Computed values

Ba substituting for K in KNbO2S [P4mm] (1 in 6) was studied in DFT (PBE), where its lattice constant a equals 3.867 Å, its lattice constant c equals 6.321 Å, its mean distance from the doped site to its 8 nearest neighbours equals 2.946 Å and its change in volume per atom equals -0.150 %.

ordered Si0.5Ge0.5 [Cm, #8] was studied in DFT (PBEsol), where its lattice constant a equals 6.809 Å, its lattice constant b equals 3.933 Å and its lattice constant c equals 16.18 Å.

Within DFT (PBEsol), TiNiSi2 [Pmn21] is found to have a lattice constant a of 3.785 Å, a lattice constant b of 5.433 Å, a lattice constant c of 4.939 Å, a density of 5.321 g/cm³, a mean distance to the nearest neighbour of 2.399 Å and a shortest distance between two atoms of 2.345 Å.

A vanadium atom occupying a tin lattice site in ordered Sn0.5Ge0.5O2 [P-42_1m, #113] (25% V) was studied in DFT (PBEsol), where its lattice constant a equals 4.560 Å, its lattice constant c equals 6.058 Å, its mean distance from the doped site to its 6 nearest neighbours equals 1.946 Å and its change in volume per atom equals -2.431 %.

In experiments on AgInTe2 (chalcopyrite, I-42d), the density is 6.12 g/cm³ (X-ray). AgInTe2 [P-4m2, #115] was studied in DFT (PBEsol), where its lattice constant a equals 4.521 Å, its lattice constant c equals 6.460 Å, its density equals 6.010 g/cm³, its mean distance to the nearest neighbour equals 2.757 Å and its mean distance from Te to its 4 nearest neighbours equals 2.779 Å.

SnSi5 [P3m1] was studied in r2SCAN meta-GGA, where its lattice constant a equals 3.976 Å, its lattice constant c equals 9.779 Å, its density equals 3.214 g/cm³, its mean distance to the nearest neighbour equals 2.386 Å and its shortest distance between two atoms other than H equals 2.340 Å.

Within PBE+D3(BJ), a phosphorus atom occupying a selenium lattice site (site 2 of 3) in ordered In0.25Ga0.75Te0.25Se0.75 [P3m1, #156] (1 in 12) is found to have a lattice constant a of 3.932 Å, a lattice constant c of 16.07 Å, a mean distance from the doped site to its 3 nearest neighbours of 2.493 Å and a change in volume per atom of -1.361 %.

PtNiGeSi [Pmn2_1, #31] was studied in DFT (PBE), where its lattice constant a equals 3.564 Å, its lattice constant b equals 5.524 Å, its lattice constant c equals 5.960 Å, its density equals 10.03 g/cm³, its mean distance to the nearest neighbour equals 2.393 Å and its shortest distance between two atoms equals 2.350 Å.

Within DFT (PBEsol), Hf2TiVO8 [Cm, #8] is found to have a lattice constant a of 12.52 Å, a lattice constant b of 3.838 Å, a lattice constant c of 6.705 Å and a β of the conventional cell of 106.4 °.

Ga6P3Sb2As [P1, #1] was studied in r2SCAN meta-GGA, where its lattice constant a equals 5.705 Å, its lattice constant b equals 7.005 Å and its lattice constant c equals 8.084 Å.

A selenium atom occupying an arsenic lattice site (site 2 of 3) in ordered Ga0.8Al0.2P0.4As0.6 [Cm, #8] (1 in 9) was studied in DFT-LDA, where its lattice constant a equals 6.841 Å, its lattice constant b equals 3.939 Å, its lattice constant c equals 16.06 Å, its mean distance from the doped site to its 4 nearest neighbours equals 2.516 Å and its change in volume per atom equals 1.092 %.

Within PBE+D3(BJ), HfPt2Se3Te3 [P3m1, #156] is found to have a lattice constant a of 3.845 Å and a lattice constant c of 16.38 Å.

A freestanding sheet of Bi2Te3 was studied in DFT (PBE), where its lattice constant a equals 4.429 Å and its height between the outermost atoms equals 7.567 Å.

In3PAs2 [Imm2, #44] was studied in DFT-LDA, where its lattice constant a equals 4.208 Å, its lattice constant b equals 12.62 Å, its lattice constant c equals 5.943 Å, its density equals 5.527 g/cm³, its mean distance to the nearest neighbour equals 2.549 Å and its shortest distance between two atoms equals 2.522 Å.

Within DFT (PBE), a silver atom occupying a copper lattice site in IrCuAl4 [I422, #97] (1 in 4) is found to have a lattice constant a of 6.091 Å, a lattice constant c of 5.101 Å, a mean distance from the doped site to its 10 nearest neighbours of 2.682 Å and a change in volume per atom of 2.045 %.

In experiments on BTaO4 (I41/amd), a = 6.213, c = 5.486 Å (zircon type) and the density is 7.86 g/cm³ (behierite). Within DFT (PBEsol), behierite (BTaO4) is found to have a lattice constant a of 6.221 Å, a lattice constant c of 5.491 Å, a density of 7.993 g/cm³, a mean distance to the nearest neighbour of 1.567 Å and a shortest distance between two atoms of 1.472 Å.

Ge [P-3m1, #164] was studied in DFT (PBEsol), where its lattice constant a equals 4.007 Å and its lattice constant c equals 6.605 Å.

Within DFT (PBE), GaAlO3 [R-3, #148] is found to have a lattice constant a of 4.929 Å and a lattice constant c of 13.40 Å.

In the lab, TiPtSi (Pnma) shows a = 6.336, b = 3.802, c = 7.337 Å (powder XRD, on the paper's own axes). TiPtSi [Pnma, #62] was studied in DFT (PBE), where its lattice constant a equals 6.373 Å, its lattice constant b equals 3.816 Å, its lattice constant c equals 7.397 Å, its density equals 10.01 g/cm³, its mean distance to the nearest neighbour equals 2.485 Å and its shortest distance between two atoms equals 2.403 Å.

Cu3Se2 [Cm, #8] was studied in r2SCAN meta-GGA, where its lattice constant a equals 8.953 Å, its lattice constant b equals 8.953 Å and its lattice constant c equals 4.323 Å.

Within DFT (PBE), Al substituting for Si in SnGe6Si [P3m1] (1 in 4) is found to have a lattice constant a of 4.119 Å, a lattice constant c of 13.61 Å, a mean distance from the doped site to its 4 nearest neighbours of 2.501 Å and a change in volume per atom of 0.305 %.

A selenium atom occupying a phosphorus lattice site in TiVP2Te6 [C2, #5] (25% Se) was studied in rVV10, where its lattice constant a equals 7.386 Å, its lattice constant b equals 11.57 Å, its lattice constant c equals 7.414 Å, its mean distance from the doped site to its nearest neighbour equals 2.377 Å and its change in volume per atom equals 1.357 %.

Si substituting for C (site 1 of 2) in Zr3C2 [R3m] (12.5% Si) was studied in DFT (PBE), where its lattice constant a equals 3.412 Å, its lattice constant c equals 24.50 Å, its mean distance from the doped site to its 6 nearest neighbours equals 2.528 Å and its change in volume per atom equals 4.312 %.

Experiment gives SbAs (R3m) a = 4.066, c = 10.889 Å (single crystal, 295 K, single-crystal X-ray diffraction). SbAs [R3m, #160] was studied in r2SCAN meta-GGA, where its lattice constant a equals 4.068 Å and its lattice constant c equals 11.09 Å.